Calculated properties

Calculations on Ga3B2P3Sb2 (space group R3m) (+1% (0001) biaxial strain, out-of-plane dimension fixed) with PBEsol yield a lowest optical phonon at the zone centre (negative if imaginary) of 38.17 cm⁻¹.
With r2SCAN, we obtain for Zr2TiRh (space group P4/mmm) (remark: without LO-TO splitting) a highest zone-center phonon of 234 cm⁻¹.
With PET-OMAD-S (machine-learned potential), we obtain for the gallium aluminum nitride GaAl2N3 (space group I4/mmm) a volume of 9 Å³ per atom.
With HSE06, we obtain for Pb3CdSTe3 (space group R3m) (remark: doubtful) an electron effective mass of 0.21 electron masses.
Calculations on intermetallic Ti3WAl4 (space group C2/m) with EAM (force field) yield a volume of 17 Å³ per atom.
Calculations on intermetallic TaW2Mo (space group Immm) (P = 16 GPa) with r2SCAN yield a density of states within about 0.2 eV of the Fermi level of 0.358 states/eV per atom and a mean Fermi velocity of 8.418 10⁵ m/s.
With r2SCAN, we obtain for the cesium thallium indium oxide Cs3Tl2InO6 (space group C2/m) a formation energy of -1.2 eV per atom.
Calculations on CoC2N2S2 (space group C2/m) (P = 2 GPa) with HSEsol yield a magnetic moment of 0.4 μB per atom.
Calculations on Hg2Sn2As3Sb (space group C2) with BEEF-vdW yield a volume of 32 Å³ per atom.
With SevenNet-l3i5 (machine-learned potential), we obtain for Ba2Sr2AsBiO (space group Imm2) a volume of 34 Å³ per atom.
With r2SCAN, we obtain for LaBS3 (space group C2/m) a lattice constant a of 10.35 Å, a lattice constant b of 8.309 Å, a lattice constant c of 4.575 Å, a density of 4.152 g/cm³, a mean distance to the nearest neighbour of 2.124 Å and a β of the conventional cell of 91.94 °.
Calculations on CaPd2PSi (space group I4mm) with r2SCAN-L yield a volume of 17 Å³ per atom.
With HISS, we obtain for L12 TiPd3 (space group Pm-3m) a volume of 15 Å³ per atom. When TiPd3 (Pm-3m) is measured, the volume is 13.94 Å³/atom (diffraction).
With PBEsol, we obtain for the palladium gold indium antimonide PdAu2InSb (space group P3m1) (lattice fixed to that of PdNi2InSb) a mean distance to the nearest neighbour of 2.526 Å and a mean distance from the Au site to its 11 nearest neighbours of 2.768 Å.
Calculations on ZrWSe3Te (space group P3m1) (P = 4 GPa) with sX-LDA yield a density of states within about 0.2 eV of the Fermi level of 0.363 states/eV per atom.
Calculations on ScMnPb (space group P63/mmc) with PBEsol yield a volume of 19 Å³ per atom.
With HSE03, we obtain for HfTiNb8 (space group Cmmm) (+1.5% biaxial strain in the (010) plane) a volume of 18 Å³ per atom.
Calculations on the copper tin telluride Cu2SnTe3 (space group Imm2) (biaxially strained by +2% in the (010) plane) with PET-OMAD-S (machine-learned potential) yield a lowest optical phonon at the zone centre (negative if imaginary) of 41.58 cm⁻¹.
Calculations on SrHSCl (space group P63mc) with r2SCAN+rVV10 yield a volume of 25 Å³ per atom.
Calculations on intermetallic Hf2CuRh (space group P4/mmm) with r2SCAN (remark: doubtful; without LO-TO splitting) yield a highest zone-center phonon of 161 cm⁻¹.
With SCAN, we obtain for the rubidium silver selenide RbAgSe (space group P63/mmc) an electron effective mass of 0.08 electron masses.
With PBE0, we obtain for the sodium lithium gold fluoride NaLiAu2F8 (space group C2/m) (biaxially strained by +1.2% in the (001) plane) a volume of 15 Å³ per atom.
Calculations on ordered In0.25Ga0.75N (space group Pmm2) (P = 8 GPa) with PBEsol on HSE06 bands + SOC yield an electron mobility at 300 K (mean over directions) of 1718 cm²/(V s).
With HSE06, we obtain for the tantalum silicide TaSi (space group Pnma) (uniaxial ε_[001] = +1%, ε_⊥ = 0) a calculated band gap of 0.0 eV.